Simulation summary

ordered PdTe$_{0.5}$Se$_{1.5}$ (P2$_{1}$, monoclinic) was studied in GGA-PBEsol, where its electronic DOS in a window of about ±0.4 eV centered on the Fermi energy equals 0.562 states/eV per atom. PbSe (Cmcm) was studied in LDA (remark: doubtful: it includes the strain energy of another functional's geometry), where its ΔE relative to the B1 phase equals 46.82 meV atom⁻¹. Within SCAN, VNbO$_{4}$ (Cmmm, orthorhombic) (remark: doubtful: it includes the strain energy of another functional's geometry) is found to have a ΔH$_{f}$ of -2.84 eV/atom. Within GGA-PBE, a nanosheet of tin disulfide is found to have a calculated smallest valence-to-conduction band gap at the same k-point of 1.823 eV. Within GGA-PBE, La$_{3}$InSi (Pm$\bar{3}$m, cubic) is found to have a crystal density of 5.024 g/cm^3, a ⟨d$_{NN}$⟩ of 3.085 Å, a length of lattice vector a of 5.698 Å and an average distance from the Si site to its 6 nearest neighbors of 2.849 Å. ordered Zn$_{0.25}$Cd$_{0.75}$Se (P$\bar{4}$3m, cubic) was studied in Stillinger-Weber (force field), where its speed of sound (longitudinal, polycrystalline) equals 4.200 km/s, its v$_{t}$ (polycrystal) equals 2.366 km/s and its θ$_{D}$ from elastic constants equals 263.2 K. ordered Sn$_{0.125}$Ge$_{0.875}$ (Pmm2, orthorhombic) (+0.8% biaxial strain in the (001) plane) was studied in GGA-PBE, where its maximum first-shell Sn–neighbour separation r$_{max}$ equals 2.811 Å and its strain perpendicular to the (001) plane equals -0.386 %. Within revPBE, tungsten is found to have an elastic modulus C$_{44}$ of 143.8 GPa, a VRH Poisson's ratio of 0.287, a speed of sound (longitudinal, polycrystalline) of 5.134 km/s, a v$_{t}$ (polycrystal) of 2.808 km/s and a θ$_{D}$ from elastic constants of 368.0 K. Experimentally, it has a C44 of 151 GPa (bcc, single crystal, 298 K), a Poisson's ratio of 0.28 (polycrystal, 295 K), a longitudinal speed of sound of 5174 m/s, a transverse speed of sound of 2.89 km/s (polycrystal, 295 K) and a Debye temperature of 400 K (calorimetric, low-temperature limit). ordered Mg$_{0.8}$Cd$_{0.2}$O (I4/m, tetragonal) was studied in GGA-PBE, where its calculated smallest valence-to-conduction band gap at the same k-point equals 3.003 eV. ordered Ge$_{1.5}$Si$_{1.5}$N$_{4}$ (C2, monoclinic) (+1% uniaxial strain along [100]) was studied in HSE06@PBE, where its calculated bandgap energy equals 4.18 eV. rock-salt RbF (Fm-3m) was studied in LDA (remark: without LO-TO splitting), where its highest phonon wavenumber at q = 0 (without LO–TO splitting) equals 173 1/cm. When it is measured, the highest zone-centre phonon is 156 cm⁻¹ (far-infrared reflection). Within HSE, matlockite-type SrFBr is found to have a calculated bandgap energy of 6.29 eV. ordered Hg$_{0.25}$Cd$_{0.75}$S$_{0.5}$Se$_{0.5}$ (P3m1, trigonal) was studied in Stillinger-Weber (force field), where its mean atomic volume equals 26.3 Å^3/atom. Ba$_{2}$YbSbO$_{6}$ (Fm$\bar{3}$m, cubic) was studied in MACE-MPA-0+D3(BJ) (machine-learned potential), where its bulk elastic modulus equals 99 GPa. Within MACE-MPA-0+D3(BJ) (machine-learned potential), GaSbSe$_{2}$Te (R3m, rhombohedral) (remark: doubtful: the cell is unstable against strain in DFT) is found to have an elastic modulus C$_{11}$ of 54.20 GPa, an elastic modulus C$_{12}$ of 60.13 GPa, an elastic modulus C$_{13}$ of 27.55 GPa, an elastic modulus C$_{33}$ of 53.34 GPa and an elastic modulus C$_{44}$ of 1.12 GPa. AlBNAs (R3m) was studied in PET-OMAD-S (machine-learned potential), where its elastic modulus C$_{44}$ equals 66.05 GPa, its VRH Poisson's ratio equals 0.251, its speed of sound (longitudinal, polycrystalline) equals 7.873 km/s, its v$_{t}$ (polycrystal) equals 4.541 km/s and its θ$_{D}$ from elastic constants equals 649.3 K.